First-principles data

## 211 MAX phase Zr₂AlC
HSE06 results
electronic density of states near the Fermi level (within about 0.2 eV): 0.246 states/eV per atom
GH: 103.8 GPa
E_Hill: 247.9 GPa
stiffness matrix element C11: 286.7 GPa
stiffness matrix element C12: 68.21 GPa
stiffness matrix element C13: 64.99 GPa

## Fe2CrMn in Fm-3m
MACE-MPA-0 (machine-learned potential) results
GH: 79.13 GPa
E_Hill: 193.2 GPa
stiffness matrix element C11: 159.3 GPa
stiffness matrix element C12: 93.43 GPa
stiffness matrix element C44: 140.3 GPa
Poisson's ratio (Voigt–Reuss–Hill average): 0.221

## gahnite (zinc aluminate)
rigid-ion Morse (force field) results
V/N: 9.3 Å3/atom
measured: volume = 9.44 Å³/atom (diffraction)

## LaRh₂P in Cmmm
HSE06 results
remark: doubtful: it includes the strain energy of another functional's geometry
formation energy: -1.26 eV/atom

## C₁₆H₂₂O₈ in P-1
r2SCAN+D3(BJ) results
directionally averaged hole effective mass (harmonic mean): 2.882 m0

## Y₃RuSn₃Ge₂ in P-62m
PBEsol results
lowest optical-branch frequency at the BZ center (negative for an imaginary mode): 86.16 cm⁻¹

## Sc₄Pd₅In in P4/mmm
PBEsol results
bulk modulus B: 126 GPa

## MgCd₄S₃Se₂ in R3m
r2SCAN results
conduction-band effective mass: 0.15 m0

## YCuS₂ in C2/m, cell parameters taken from YCuSe₂
PBEsol results
vt (polycrystal): 2.759 km s⁻¹
elastic-constant Debye temperature TD: 322.4 K

## Sr₄PbSe₅ in I4/mmm
r2SCAN results
formation energy: -2.04 eV/atom

## MoOBr4 in I4
r2SCAN+rVV10 results
V/N: 25.9 Å3/atom

## Zr2Ti4GeAs2 in Amm2, at 4.5 GPa
MACE-MPA-0 (machine-learned potential) results
V/N: 17.1 Å3/atom

## Nb3TaMo4 in P4/mmm
MACE-MPA-0 (machine-learned potential) results
V/N: 16.9 Å3/atom

## Ir₇Ge₃Si in P-6m2
BLYP results
theoretical band gap: 0.00 eV

## Cd₂Sn₂STe₃ in Pmmm
PBEsol results
electronic density of states near the Fermi level (within about 0.2 eV): 0.226 states/eV per atom

## C2Cl4N3P in Cmcm, at 1 GPa
GW (G₀W₀@PBEsol) results
theoretical direct gap Eg,dir: 5.843 eV

## Ti₃Nb₃Ge₂Si in P-62m
SevenNet-0 (machine-learned potential) results
lowest optical-branch frequency at the BZ center (negative for an imaginary mode): 94.18 cm⁻¹

## anti-Ruddlesden–Popper Ca₄Bi₂O
vdW-DF results
theoretical direct gap Eg,dir: 1.242 eV

## MoW₇ in P4/mmm
MS-PBEl results
electronic density of states near the Fermi level (within about 0.2 eV): 0.495 states/eV per atom

## Pt₂PdNi₃ in P2/m
PBEsol results
V/N: 12.8 Å3/atom

## C₁₆H₄F₆P₂Se₂ in P-1
r2SCAN+rVV10 results
remark: doubtful: the cell isn't fully relaxed
V/N: 12.5 Å3/atom

## MgPbSSe in R3m
vdW-DF-cx results
remark: doubtful: it includes the strain energy of another functional's geometry
formation energy: -0.99 eV/atom

## Cs₂AlGaC₄O₁₂ in P-1
HSE06 results
theoretical direct gap Eg,dir: 6.123 eV

## C₃H₆Cl₆Si₃ in P-1, under 2 GPa pressure
rVV10 results
V/N: 14.7 Å3/atom
measured: C3H6Cl6Si3 (P-1) at ambient pressure: volume = 17.37 Å³/atom (293 K, diffraction)